DFT results

Compound & Space group & System & Theory & Remark & Result & lab value \\
\hline
Hg$_{3}$Te$_{2}$Cl$_{2}$ & I2$_{1}$3 & - & r²SCAN+D4 & - & density ρ 7.47 g/cc; decomposition energy ΔE$_{d}$ (compound minus competing phases) -53 meV per atom & density = 7.12 g/cm³ (powder) \\
GeSi$_{2}$O$_{6}$ & I-42d & - & DFT-PBE & - & mean atomic volume 15.7 Å^3/atom & - \\
Ta$_{3}$Ni$_{5}$ & P4/mmm & - & DFT-r2SCAN & - & density ρ 13.08 g/cc; decomposition energy ΔE$_{d}$ (compound minus competing phases) 71 meV per atom; cohesive energy per atom 6.13 eV per atom; N(E$_{F}$) 0.68 per eV per atom & - \\
CsAg$_{2}$F$_{5}$ & I4$_{1}$md & - & r²SCAN+rVV10 & - & density ρ 4.93 g/cc; decomposition energy ΔE$_{d}$ (compound minus competing phases) 137 meV per atom; cohesive energy per atom 3.14 eV per atom & - \\
PbF$_{3}$ & R-3 & - & DFT-r2SCAN & - & formation enthalpy -2.28 eV per atom & - \\
NaEu$_{3}$GdS$_{5}$ & Cm & - & DFT-PBE & - & formation enthalpy -2.04 eV per atom & - \\
Th6Ni5Bi5Sb3 & P1 & - & DFT-r2SCAN & - & density ρ 11.23 g/cc; decomposition energy ΔE$_{d}$ (compound minus competing phases) -2 meV per atom; cohesive energy per atom 4.95 eV per atom & - \\
KCo$_{2}$F$_{6}$ & F-43m & - & DFT-HSE06 & - & formation enthalpy -2.51 eV per atom & - \\
barium zinc oxysulfide & Cmcm & - & DFT-HSE06 & - & computed bandgap energy 3.42 eV & band gap = 3.9 eV (powder, diffuse reflectance) \\
KSbSe$_{2}$ & P-1 & - & r²SCAN+rVV10 & - & density ρ 4.38 g/cc; decomposition energy ΔE$_{d}$ (compound minus competing phases) -19 meV per atom; cohesive energy per atom 3.09 eV per atom & - \\
YTeBr & Pmmn & - & r²SCAN+D4 & - & mass fraction released as Br in the first step 6.7 % & - \\
MgHgBr$_{2}$ & P-3m1 & - & DFT-HSE06 & - & computed lowest direct bandgap 3.22 eV & - \\
thallium indium sulfide & R-3m & - & DFT-HSE06 & - & computed bandgap energy 1.13 eV & TlInS2 (C2/c): band gap = 2.2 eV (indirect) \\
Na2AuTl & Pnma & no spin & DFT-r2SCAN & - & formation enthalpy -0.26 eV per atom & - \\
Mo$_{3}$B & Cmcm & - & DFT-r2SCAN & - & mean atomic volume 13.0 Å^3/atom & - \\
Ag2CuNbSe4 & I-4 & - & DFT-HSE06 & - & computed bandgap energy 1.07 eV & - \\
antifluorite sodium polonide & - & - & G0W0 with spin-orbit coupling & - & computed bandgap energy 2.25 eV & - \\
KPuO2(CO3) & P63/mmc & - & DFT-r2SCAN & - & formation enthalpy -2.46 eV per atom & - \\
CsHfF$_{5}$ & P4/mmm & - & DFT-r2SCAN & - & magnetic moment per atom 0.00 μB/atom & - \\
CsRbO & Pnma & - & DFT-HSE06 & - & computed lowest direct bandgap 3.58 eV & - \\
Cs2ThF6 & P-3m1 & - & DFT-HSE06 & - & computed bandgap energy 8.43 eV & - \\
cubic perovskite CsHgF$_{3}$ & - & - & r²SCAN+rVV10 & - & mean atomic volume 18.9 Å^3/atom & volume = 19.09 Å³/atom (diffraction) \\
B1 caesium iodide & - & - & DFT-PBE & - & mean atomic volume 60.6 Å^3/atom & CsI (Pm-3m): volume = 47.62 Å³/atom (diffraction) \\
CuNi$_{3}$O$_{4}$ & C2/m & - & r²SCAN+U & the magnetic order is undecided & highest magnetic moment on any atom 1.65 μB; μ_0M_s 0.16 T & - \\
La$_{3}$Pt$_{4}$Si$_{4}$ & Immm & - & DFT-r2SCAN & - & density ρ 9.68 g/cc; decomposition energy ΔE$_{d}$ (compound minus competing phases) 21 meV per atom; cohesive energy per atom 6.04 eV per atom; N(E$_{F}$) 0.59 per eV per atom & - \\
Mg$_{2}$(SO$_{4}$)(TeO$_{3}$) & P1 & - & DFT-HSE06 & - & computed bandgap energy 6.09 eV & - \\
CaSc2O4 & Cmcm & gap: HSE06, wavelength: 589, thickness: 500 & an independent-particle absorption spectrum (r²SCAN, shifted to HSE06's gap) & - & computed absorption onset relative to the band gap 0.55 eV; n(589 nm) 2.01; optical anisotropy Δn (589 nm) 0.043 & - \\
FeF$_{6}$ & R-3 & - & r²SCAN+U & - & highest magnetic moment on any atom 2.38 μB; μ_0M_s 0.51 T; modulus of the electron spin polarization P(E$_{F}$) 100 %; FM stabilisation energy against the most favourable competing order 7 meV per magnetic atom & - \\
cubic perovskite caesium calcium fluoride & - & - & DFT-r2SCAN & - & mean atomic volume 18.4 Å^3/atom & - \\
HgAuSCl & P21/m & - & DFT-r2SCAN & - & formation enthalpy -0.38 eV per atom & - \\
C14 FeBe2 & P63/mmc & transition: Curie & PBE linear response, Monte Carlo & - & T$_{C}$ from linear-response J$_{ij}$ 928 K & Curie temperature = 794 K (MgZn2 type) \\
RbAuS & Cmcm & - & DFT-HSE06 & - & computed bandgap energy 2.92 eV & - \\